DFT results

Compound & Symmetry & System & measured & Functional & Remark & Work function Φ [eV] \\
\hline
intermetallic CaMg₂ & #194 & (10-10) surface, 16.2 Å film & - & DFT-PBEsol & - & 3.2 \\
rock-salt InN & - & (110) surface, 8.2 Å film & - & DFT-PBEsol & - & 4.5 \\
hexagonal graphite (C) & - & ultrathin sheet, 2 layers & C (graphene monolayer, P63/mmc): work function 4.4 eV (monolayer, UPS) & TPSS & doubtful & 4.1 \\
iron cobalt boride (FeCoB₂) & #31 & (100) surface, 4.5 Å film & - & DFT-PBEsol & - & 5.2 \\
intermetallic CoNiAl₂ & #4 & (100) surface, 13.7 Å film & - & DFT-PBEsol & - & 4.6 \\
LiRuIn2 & Fm-3m & (110) surface, 11.4 Å film & - & DFT-PBE & - & 4.2 \\
titanium niobium carbide (TiNbC₂) & #166 & (10-10) surface, 4.5 Å film & - & DFT-r2SCAN & - & 4.2 \\
magnesium cadmium zinc oxide (MgCdZn₂O₄) & #38 & (010) surface, 11.8 Å film & - & DFT-PBEsol & - & 5.5 \\
HfZrN2 & P4/mmm & (110) surface, 9.0 Å film & - & DFT-PBE & - & 2.0 \\
intermetallic ZrTaMo & #65 & (010) surface, 13.9 Å film & - & DFT-PBE & - & 4.2 \\
zirconium telluride (ZrTe₂) & #164 & ultrathin sheet, 3 layers & - & rSCAN & - & 5.0 \\
molybdenum cobalt sulfide (Mo₂CoS₄) & #12 & (100) surface, 11.3 Å film & - & DFT-PBE & - & 3.8 \\
NiAs-type MnSb & - & (11-20) surface, 8.2 Å film & - & DFT-PBE & - & 4.3 \\
TiMo & Cmmm & (100) surface, 11.1 Å film & - & DFT (LDA) & - & 3.9 \\
Cu2NI & C2 & (100) surface, 9.4 Å film & - & DFT-PBEsol & - & 5.5 \\
intermetallic AgPb & #221 & (110) surface, 15.5 Å film & - & DFT-PBE & - & 4.0 \\
titanium cobalt nickel silicide (Ti₃Co₂NiSi₃) & #38 & (110) surface, 3.5 Å film & - & DFT-PBE & - & 3.8 \\
Mo₃TiCN & #44 & (010) surface, 8.5 Å film & - & DFT-PBE & - & 3.7 \\
SnAgTeSe & #160 & (11-20) surface, 6.3 Å film & - & DFT-PBE & - & 4.6 \\
Cr₂SbTe & #187 & (11-20) surface, 4.0 Å film & - & DFT (LDA) & - & 4.8 \\
C40 NbSi₂ & #181 & (0001) surface, 8.8 Å film & NbSi2 (P6222): work function 4.18 eV (298 K) & DFT-r2SCAN & - & 4.0 \\
face-centered cubic Au & - & (111) surface, 9.3 Å film & work function 5.3 eV (single crystal, (111) face) & DFT (LDA) & - & 5.6 \\
intermetallic Li₂AgAl & #216 & (110) surface, 8.8 Å film & - & DFT-PBE & - & 3.9 \\
intermetallic NiRu & #123 & (110) surface, 7.2 Å film & - & RPBE & - & 4.6 \\
CdO & Fm-3m & (001) surface, 9.4 Å film & - & DFT (LDA) & - & 5.1 \\
intermetallic MnNiZn₂ & #123 & (110) surface, 3.7 Å film & - & DFT (LDA) & - & 4.7 \\
tetragonal MoO₂ & - & (100) surface, 11.5 Å film & MoO2 (monoclinic distorted rutile, P21/c): work function 5.15 eV (VLEED) & DFT-PBE & doubtful & 4.3 \\
TiMoNH & R3m & (11-20) surface, 8.9 Å film & - & DFT-PBE & - & 3.5 \\
W2Mo & Fmmm & (010) surface, 6.8 Å film & - & DFT-PBE & - & 4.8 \\
tungsten telluride (WTe₂) & - & ultrathin sheet & - & DFT-PBE & doubtful & 4.5 \\